tetragonal HfSnGe$_2$O$_8$ (#82); PBEsol; formation energy per atom -2.21 eV per atom
cubic ordered Si$_{0.5}$Sn$_{0.5}$ (#216); PET-MAD-S 1.6 (machine-learned potential); structural energy difference relative to the P$\bar{3}$m1 form -92.80 meV atom⁻¹
B2AlAsSb2 (P3m1); PBEsol; theoretical density 5.193 g cm⁻³; average nearest-neighbor distance ⟨d$_{NN}$⟩ 2.232 angstrom; lattice parameter along the a axis 3.785 angstrom; unit-cell edge length c 9.460 angstrom; average B-site bond length (4 nearest neighbors) 2.273 angstrom
cubic Cs$_3$LuBr$_6$ (#225), at 1.5 GPa; PBEsol; calculated minimum direct band gap 4.215 eV
tetragonal ordered Hf$_{0.5}$Zr$_{0.5}$N (#123), on the lattice of HfZrC2; LDA (VWN); calculated band-gap energy 0.00 eV
YSc3InN5 (Cm); r²SCAN; hole effective mass (harmonic mean over directions) 0.692 mₑ
ordered Sn$_{0.5}$Ge$_{0.5}$SSe, two-dimensional (2D) nanosheet, +1% uniaxial strain along a shortest lattice vector; HSE06@PBE; calculated minimum direct band gap 1.105 eV
trigonal ScLuO$_3$ (#156); MACE-MPA-0 (machine-learned potential) (remark: without LO-TO splitting); highest optical phonon frequency at Γ 519 cm^-1
shandite-type Co$_3$Sn$_2$S$_2$, spins ferromagnetic; LDA+U; total magnetic moment per atom 0.43 Bohr magnetons per atom; vs experimental value: Co3Sn2S2 (R-3m): saturation moment per atom 0.1243 μB (powder, magnetisation)
TaNbMo2Co12 (P-6m2), +1% biaxial strain in the (0001) plane; LAK (remark: doubtful); density of states within about 0.4 eV of the Fermi energy 0.773 states/eV per atom; spin polarization near E$_F$ -18.43 %; maximum local spin moment 1.094 μ_B
Mg2Sn2S3Se (Pm); LDA; hole effective mass (harmonic mean over directions) 0.299 mₑ
trigonal SnMoS$_2$Se$_2$ (#156); r²SCAN+rVV10; average volume per atom 21.6 Å^3/atom